According to GGA-PBE, Nb (space group Im-3m) has an electronic DOS in a window of about ±0.2 eV centered on the Fermi energy of 1.542 states/eV per atom and a Fermi velocity averaged over the Fermi surface of 5.521 10⁵ m/s.
According to r2SCAN+D3(BJ), trigonal In2Ga2S3Se (space group P3m1, #156) has a calculated largest energy gap near the Fermi level of 1.237 eV and a calculated energy gap between occupied and unoccupied states of 1.237 eV.
At the DFT-LDA level, a sheet of Sb2Te3 (space group R-3m) (2 layers) shows an IP of 4.90 eV.
According to r2SCAN meta-GGA, a 2D slab of hexagonal BN (space group P-6m2, #187) (1-layer-thick film) has an IP of 6.05 eV.
According to GGA-PBE, CuPt-type InGaP2(11-20) surface (4.1 Å slab) has an IP of 5.53 eV.
At the GGA-PBE level, trigonal Na3As2PH18 (space group P-3m1, #164) shows a density ρ of 1.990 g/cm^3, a mean nearest-neighbour distance of 1.699 Å, a length of lattice vector a of 6.503 Å, a c of 6.103 Å, an average distance between P and its 6 nearest neighbours of 1.509 Å and an average distance between As and its 6 nearest neighbours of 1.639 Å.
Measurements on TiS (P63/mmc) find a formation enthalpy of -271.96 kJ/mol (NiAs type, 298 K). At the GGA-PBE level, TiS (space group P63/mmc) (remark: doubtful: it includes the strain energy of another functional's geometry) shows a formation energy from the elements of -1.50 eV atom⁻¹.
When Mo0.25W0.75S2 (alloy, P63/mmc) is measured, the band gap is 2.27 eV (1 layer, 300 K, scanning tunnelling spectroscopy). At the PBE0@PBE level, rhombohedral MoW3S8 (space group R3m, #160) shows a calculated smallest direct gap of 2.858 eV.
Experiment gives TiSi2 (Fddd) a work function of 4 eV. At the GGA-PBEsol level, the (100) surface of C54 TiSi2 (space group Fddd) (6.0 Å film) shows an electron work function of 4.03 eV.
At the GGA-PBE level, tetragonal Ga3P2As(1 0 0) surface (space group I-4m2, #119) (7.8 Å slab) shows an IP of 5.10 eV.
At the r2SCAN meta-GGA level, CuAl2-type CrSb2(1 0 1) surface (space group I4/mcm, #140) (6.5 Å slab) shows an electron work function of 4.61 eV.
According to PET-MAD-S 1.6 (machine-learned potential), the (110) surface of fluorite-type PtAl2 (space group Fm-3m) (12.6 Å film) has a surface energy per unit area of 1.43 J m-2.
According to GGA-PBE, rhombohedral BeZnSTe(11-20) surface (space group R3m, #160) (7.8 Å slab) has an IP of 5.32 eV.
According to revPBE, NiAs-type CrTe(10-10) surface (space group P63/mmc, #194) (10.5 Å slab) has an electron work function of 4.29 eV.
At the GGA-PBE level, the (100) surface of β-Ga2O3 (space group C2/m) (17.9 Å film) shows an IP of 7.15 eV.
At the GGA-PBEsol level, orthorhombic In3P2Sb(0 1 0) surface (space group Imm2, #44) (19.3 Å slab) shows an IP of 4.59 eV.
According to DFT-LDA, As_P in orthorhombic P (space group Cmce, #64) (1/24 substitution) has an electronic DOS in a window of about ±0.4 eV centered on the Fermi energy of 0.085 states/eV per atom.
According to LAK, P_S (next to 6 Cd) in monoclinic MgCd3S4 (space group P21/m, #11) (1/16 substitution) (remark: doubtful: the moment doesn't fit the electron count, so bands are partly filled on this k-mesh) has a calculated largest energy gap near the Fermi level of 0.789 eV and a calculated energy gap between occupied and unoccupied states of 0.000 eV.
At the GGA-PBEsol level, triclinic Ga4Te3SSe2 (space group P1, #1) shows a harmonic average of the effective mass of holes over crystal directions of 0.360 m_e and a formation energy referenced to the Cc phases of Ga2S2Se and Ga2Te2Se of 11.38 meV atom⁻¹.
According to LAK, a neutral Cu interstitial in Rb2PtI6 (space group Fm-3m) (36-atom cell) has a calculated energy gap between occupied and unoccupied states of 0.000 eV.
According to GGA-PBEsol, Lu2ScAlO6 (space group R3) has a static dielectric constant of 16.7.
According to GGA-PBEsol, orthorhombic PdPtSn8 (space group C222, #21) has a density ρ of 8.835 g/cm^3, a mean nearest-neighbour distance of 2.783 Å, a length of lattice vector a of 6.428 Å, a cell parameter along the b axis of 11.42 Å, a c of 6.407 Å and an average distance between Pt and its 8 nearest neighbours of 2.792 Å.
According to GGA-PBE, the (11-20) surface of CoFe (space group R-3m) (7.6 Å film) has a mean nearest-neighbour distance of 2.423 Å, a vertical distance between the film's topmost and bottommost nuclei of 6.339 Å and a separation of the closest pair of atoms of 2.366 Å.
As measured, SrMg2 (P63/mmc) has a volume of 31.40 Å³/atom (diffraction). According to GGA-PBE, C14 SrMg2 (space group P63/mmc) has an average volume per atom of 31.3 Å3/atom.
At the DFT-LDA level, orthorhombic SnMgO2 (space group Aem2, #39) shows an electron band mass of 0.37 m_e.
According to GGA-PBE, InW3 (space group Fm-3m) (remark: doubtful: the cell and its end members may not have kept one structure) has a ΔE_mix vs. Im-3m W and Im-3m In of 607.4 meV atom⁻¹.
According to GGA-PBEsol, orthorhombic Mg2ZnHgSTe3 (space group Pmm2, #25) has an incompressibility of 43 GPa.
According to r2SCAN meta-GGA, monoclinic HfO2(0 0 1) surface (space group P21/c, #14) (7.9 Å slab) has an IP of 7.48 eV.
According to HSE06 hybrid DFT, tetragonal Pb4SSe3(1 1 0) surface (space group P4/mmm, #123) (12.1 Å slab) (remark: doubtful: the k-points may have missed a band edge, or a crossing of bands) has a calculated E_gap of 1.60 eV.
At the PBE0@PBE level, orthorhombic HfZrO4(1 0 0) surface (space group Pmmn, #59) (7.1 Å slab) shows an electron affinity (EA) of 1.24 eV.
At the GGA-PBEsol level, triclinic InGa5As2P4 (space group P1, #1) shows an average distance between In and its 4 nearest neighbours of 2.546 Å.
At the MACE-MPA-0 (machine-learned potential) level, MgZnH4Se2O10 (space group P-1) shows an incompressibility of 49 GPa.